{"formula": "HfOS", "sg": "P213", "xc": "PET-OMAD-S (machine-learned potential)", "Voigt–Reuss–Hill shear modulus [GPa]": 57.22, "E_VRH [GPa]": 151.4, "elastic stiffness coefficient c11 [GPa]": 213.3, "elastic stiffness coefficient c12 [GPa]": 106.8, "elastic stiffness coefficient c44 [GPa]": 60.03, "Poisson's ratio (Voigt–Reuss–Hill average)": 0.323}
{"formula": "rock salt CaS", "xc": "GGA-PBE", "Voigt–Reuss–Hill shear modulus [GPa]": 39.43, "E_VRH [GPa]": 96.17, "elastic stiffness coefficient c11 [GPa]": 123.8, "elastic stiffness coefficient c12 [GPa]": 23.89, "elastic stiffness coefficient c44 [GPa]": 33.65}
{"formula": "cubic RbF", "sg": "Fm-3m", "case": "on the lattice of CsF", "xc": "GGA-PBEsol", "Voigt–Reuss–Hill shear modulus [GPa]": 8.43, "E_VRH [GPa]": 19.83, "elastic stiffness coefficient c11 [GPa]": 17.20, "elastic stiffness coefficient c12 [GPa]": 6.73, "elastic stiffness coefficient c44 [GPa]": 11.60, "observed": "unstrained RbF (Fm-3m): C11 = 55.25 GPa (300 K), C12 = 14 GPa (295 K); unstrained RbF (NaCl structure, Fm-3m): Young's modulus = 33.35 GPa (polycrystal, 298 K, Voigt-Reuss-Hill average of single-crystal constants, from single-crystal elastic constants); unstrained RbF (NaCl type, Fm-3m): C44 = 9.3 GPa (single crystal, 298 K); unstrained RbF (rocksalt, Fm-3m): shear modulus = 13 GPa"}
{"formula": "tetragonal CdSO4", "sg": "I-4", "xc": "GGA-PBEsol", "Voigt–Reuss–Hill shear modulus [GPa]": 3.64, "E_VRH [GPa]": 9.92, "elastic stiffness coefficient c11 [GPa]": 19.48, "elastic stiffness coefficient c12 [GPa]": 5.98, "elastic stiffness coefficient c13 [GPa]": 11.31}
{"formula": "BeMoO4", "sg": "I-4", "xc": "SevenNet-0 (machine-learned potential)", "Voigt–Reuss–Hill shear modulus [GPa]": 22.86, "E_VRH [GPa]": 62.12, "elastic stiffness coefficient c11 [GPa]": 107.9, "elastic stiffness coefficient c12 [GPa]": 48.74, "elastic stiffness coefficient c13 [GPa]": 62.88, "elastic stiffness coefficient c33 [GPa]": 94.12}
{"formula": "rock salt PbTe", "xc": "DFT-LDA", "Voigt–Reuss–Hill shear modulus [GPa]": 29.17, "E_VRH [GPa]": 73.24, "elastic stiffness coefficient c11 [GPa]": 138.8, "elastic stiffness coefficient c12 [GPa]": 5.45, "elastic stiffness coefficient c44 [GPa]": 15.50, "maximum phonon frequency at Γ (simulation cell) [cm⁻¹]": 88.71, "observed": "shear modulus = 23.1 GPa, Young's modulus = 58 GPa, C11 = 107.95 GPa (altaite, 298 K), C12 = 7.64 GPa (single crystal, 303.2 K), C44 = 13.4 GPa (300 K)"}
{"formula": "tetragonal ordered Ga0.5Al0.5P", "sg": "P-4m2", "xc": "GGA-PBEsol", "Voigt–Reuss–Hill shear modulus [GPa]": 49.07, "E_VRH [GPa]": 123.6, "elastic stiffness coefficient c11 [GPa]": 160.5, "elastic stiffness coefficient c12 [GPa]": 33.54, "elastic stiffness coefficient c13 [GPa]": 63.07}
{"formula": "rock salt MgSe", "sg": "Fm-3m", "case": "at 1.5 GPa", "xc": "GGA-PBEsol", "Voigt–Reuss–Hill shear modulus [GPa]": 47.15, "E_VRH [GPa]": 115.8, "elastic stiffness coefficient c11 [GPa]": 140.9, "elastic stiffness coefficient c12 [GPa]": 36.30, "elastic stiffness coefficient c44 [GPa]": 44.00}
{"formula": "trigonal ordered AlSb0.5P0.5", "sg": "P3m1", "xc": "GGA-PBEsol", "Voigt–Reuss–Hill shear modulus [GPa]": 34.00, "E_VRH [GPa]": 86.95, "elastic stiffness coefficient c11 [GPa]": 114.9, "elastic stiffness coefficient c12 [GPa]": 44.06, "elastic stiffness coefficient c13 [GPa]": 33.74}
{"formula": "tetragonal CaWO4", "xc": "GGA-PBEsol", "Voigt–Reuss–Hill shear modulus [GPa]": 28.52, "E_VRH [GPa]": 76.61, "elastic stiffness coefficient c11 [GPa]": 142.6, "elastic stiffness coefficient c12 [GPa]": 70.54, "elastic stiffness coefficient c13 [GPa]": 45.92, "elastic stiffness coefficient c33 [GPa]": 128.8, "observed": "shear modulus = 37.23 GPa (tetragonal, 293 K, Hill average of single-crystal elastic constants), Young's modulus = 96 GPa, C11 = 143.87 GPa (single crystal), C12 = 63.501 GPa (single crystal), C13 = 56.17 GPa (300 K, ultrasound velocities), C33 = 130.2 GPa (300 K, ultrasound velocities)"}
{"formula": "trigonal CaCd2Sb2", "sg": "P-3m1", "xc": "GGA-PBEsol", "Voigt–Reuss–Hill shear modulus [GPa]": 19.56, "E_VRH [GPa]": 51.24, "elastic stiffness coefficient c11 [GPa]": 82.30, "elastic stiffness coefficient c12 [GPa]": 34.54, "elastic stiffness coefficient c13 [GPa]": 25.92, "elastic stiffness coefficient c33 [GPa]": 69.82}
{"formula": "La3ScAs4", "sg": "Pm-3m", "xc": "GGA-PBEsol", "Voigt–Reuss–Hill shear modulus [GPa]": 42.70, "E_VRH [GPa]": 107.2, "maximum phonon frequency at Γ (simulation cell) [cm⁻¹]": 181.0, "energy of mixing ΔE_mix (reference states: ScAs and LaAs, both in space group Fm-3m) [meV per atom]": 108.7, "Poisson's ratio (Voigt–Reuss–Hill average)": 0.255, "v_L (polycrystal) [km/s]": 4.681}
{"formula": "orthorhombic Sc2InYN4", "sg": "Cmmm", "xc": "PET-OMat-S (machine-learned potential)", "Voigt–Reuss–Hill shear modulus [GPa]": 107.9, "E_VRH [GPa]": 266.4, "Poisson's ratio (Voigt–Reuss–Hill average)": 0.235, "v_L (polycrystal) [km/s]": 7.393, "transverse wave speed c_T in a polycrystalline solid [km/s]": 4.351, "Debye temperature from elastic constants [K]": 614.7}
{"formula": "O3-NaRhO2", "case": "+3% biaxial strain in the (0001) plane", "xc": "GGA-PBEsol", "Voigt–Reuss–Hill shear modulus [GPa]": 70.22, "E_VRH [GPa]": 173.5, "elastic stiffness coefficient c11 [GPa]": 266.6, "elastic stiffness coefficient c12 [GPa]": 63.92, "elastic stiffness coefficient c13 [GPa]": 56.47}
{"formula": "ScCu", "sg": "Pm-3m", "case": "on the lattice of ScAu", "xc": "SCAN", "remark": "doubtful", "Voigt–Reuss–Hill shear modulus [GPa]": 38.76, "Poisson's ratio (Voigt–Reuss–Hill average)": 0.230, "v_L (polycrystal) [km/s]": 4.825, "transverse wave speed c_T in a polycrystalline solid [km/s]": 2.856, "Debye temperature from elastic constants [K]": 353.2}
{"formula": "alpha-GeTe", "case": "at 4.5 GPa", "xc": "GGA-PBEsol", "Voigt–Reuss–Hill shear modulus [GPa]": 48.05, "E_VRH [GPa]": 116.7, "elastic stiffness coefficient c11 [GPa]": 140.0, "elastic stiffness coefficient c12 [GPa]": 27.09, "elastic stiffness coefficient c13 [GPa]": 47.19, "elastic stiffness coefficient c33 [GPa]": 94.25, "observed": "GeTe (R3m) at ambient pressure: shear modulus = 20 GPa (resonant ultrasound spectroscopy at room temperature); GeTe (rhombohedral, R3m) at ambient pressure: Young's modulus = 58.5 GPa (ceramic, 300 K, derived from ultrasonic sound velocities)"}
{"formula": "pyrite FeS2", "sg": "Pa-3", "xc": "GGA-PBEsol", "Voigt–Reuss–Hill shear modulus [GPa]": 151.8, "E_VRH [GPa]": 356.6, "elastic stiffness coefficient c11 [GPa]": 455.6, "elastic stiffness coefficient c12 [GPa]": 46.19, "elastic stiffness coefficient c44 [GPa]": 124.1, "observed": "shear modulus = 132.5 GPa (pyrite), Young's modulus = 286.8 GPa (pyrite, 298 K, average value), C11 = 361 GPa (cubic, single crystal), C12 = 31 GPa (single crystal, ultrasonic), C44 = 105 GPa (pyrite, single crystal)"}
{"formula": "zinc blende BeSe", "xc": "PET-OMAD-S (machine-learned potential)", "Voigt–Reuss–Hill shear modulus [GPa]": 51.24, "E_VRH [GPa]": 125.4, "elastic stiffness coefficient c11 [GPa]": 124.1, "elastic stiffness coefficient c12 [GPa]": 51.63, "elastic stiffness coefficient c44 [GPa]": 64.61, "Poisson's ratio (Voigt–Reuss–Hill average)": 0.224}
{"formula": "zinc blende ZnSe", "sg": "F-43m", "case": "-1.6% uniaxial strain along [001]", "xc": "GGA-PBEsol", "Voigt–Reuss–Hill shear modulus [GPa]": 28.66, "E_VRH [GPa]": 75.25, "strain energy E_s [meV per atom]": 0.990, "Poisson's ratio (Voigt–Reuss–Hill average)": 0.313, "v_L (polycrystal) [km/s]": 4.415, "observed": "unstrained ZnSe (F-43m): shear modulus = 29.1 GPa, Young's modulus = 69 GPa, longitudinal speed of sound = 4.58 km/s; unstrained ZnSe (sphalerite, F-43m): Poisson's ratio = 0.28 (CVD material)"}
{"formula": "monoclinic Tl2Bi2Te3Se", "sg": "Cm", "xc": "GGA-PBEsol", "Voigt–Reuss–Hill shear modulus [GPa]": 20.77, "E_VRH [GPa]": 52.29, "maximum phonon frequency at Γ (simulation cell) [cm⁻¹]": 121.2, "energy of mixing ΔE_mix (reference states: TlBiSe2 and TlBiTe2, both in space group R-3m) [meV per atom]": 4.766, "Poisson's ratio (Voigt–Reuss–Hill average)": 0.259, "v_L (polycrystal) [km/s]": 2.783}
{"formula": "AlMo3", "sg": "P4/mmm", "xc": "EAM (force field)", "remark": "doubtful: it relaxed to a cell whose proportions differ from the given one's by over 8%", "Voigt–Reuss–Hill shear modulus [GPa]": 79.96, "E_VRH [GPa]": 208.3, "elastic stiffness coefficient c11 [GPa]": 301.8, "elastic stiffness coefficient c12 [GPa]": 119.7, "elastic stiffness coefficient c13 [GPa]": 121.8, "elastic stiffness coefficient c33 [GPa]": 257.6}
{"formula": "RbLaS2", "sg": "R-3m", "xc": "PET-OMAD-S (machine-learned potential)", "Voigt–Reuss–Hill shear modulus [GPa]": 18.04, "E_VRH [GPa]": 45.72, "elastic stiffness coefficient c11 [GPa]": 63.12, "elastic stiffness coefficient c12 [GPa]": 25.63, "elastic stiffness coefficient c13 [GPa]": 15.88, "elastic stiffness coefficient c33 [GPa]": 55.52}
{"formula": "rhombohedral AlBAs2", "sg": "R3m", "case": "+0.8% biaxial strain in the (0001) plane", "xc": "GGA-PBEsol", "Voigt–Reuss–Hill shear modulus [GPa]": 58.50, "E_VRH [GPa]": 143.1, "elastic stiffness coefficient c11 [GPa]": 157.9, "elastic stiffness coefficient c12 [GPa]": 39.19, "elastic stiffness coefficient c13 [GPa]": 42.30}
{"formula": "rock-salt AgBr", "sg": "Fm-3m", "case": "at 8 GPa", "xc": "GGA-PBEsol", "Voigt–Reuss–Hill shear modulus [GPa]": 12.51, "E_VRH [GPa]": 35.92, "elastic stiffness coefficient c11 [GPa]": 154.9, "elastic stiffness coefficient c12 [GPa]": 61.73, "elastic stiffness coefficient c44 [GPa]": 2.90, "observed": "AgBr (Fm-3m) at ambient pressure: Young's modulus = 24.7 GPa, C12 = 33 GPa (single crystal, 293 K, ultrasonic); AgBr (NaCl type, Fm-3m) at ambient pressure: C44 = 7.24 GPa (single crystal, 300 K); AgBr (rock salt, Fm-3m) at ambient pressure: shear modulus = 8.78 GPa (single crystal, 300 K, Hill average of measured single-crystal constants, ultrasonic pulse); AgBr (rock-salt, Fm-3m) at ambient pressure: C11 = 56.3 GPa (single crystal, 300 K)"}